Calculated properties

cubic BAs (space group F-43m) (-1.6% biaxial strain in the (111) plane) was studied in GW (G0W0 from PBE), where its calculated band gap equals 1.66 eV. In the lab, unstrained BAs (F-43m) shows a band gap of 1.8 eV (approximate value).
antifluorite Na$_2$Se (space group Fm-3m, no. 225) (uniaxial [001] strain of +1.5%) was studied in DFT (LDA), where its calculated band gap equals 2.01 eV.
SnAu$_2$Y (space group Fm-3m, no. 225) was studied in DFT (LDA), where its calculated band gap equals 0.00 eV.
Within PBE0@PBE, zincblende InP (space group F-43m, no. 216) (uniaxial ε_[001] = -2.25%, ε$_⊥$ = 0) is found to have a calculated band gap of 2.05 eV. Measurements on unstrained InP (F-43m) find a band gap of 1.42 eV.
Ti$_2$CGe MAX phase (under biaxial strain of +3% in the (0001) plane, other dimensions fixed) was studied in DFT (PBEsol), where its calculated band gap equals 0.00 eV. In experiments on unstrained Ti2CGe (P63/mmc), the band gap is 0 eV (a metal, no gap).
β-cristobalite SiO$_2$ (space group I-42d, no. 122) was studied in DFT (PBEsol), where its calculated band gap equals 5.83 eV. As measured, SiO2 (phase not stated) has a band gap of 9.0 eV (indirect).
Within DFT (PBEsol), SrGaSiH (space group P3m1) (+3.6% biaxial strain in the (0001) plane, other dimensions held) is found to have a calculated band gap of 0.20 eV.
Within GW (G0W0 from PBE), cubic Li$_2$S (under biaxial strain of +2.4% in the (111) plane, other dimensions fixed) is found to have a calculated band gap of 4.97 eV.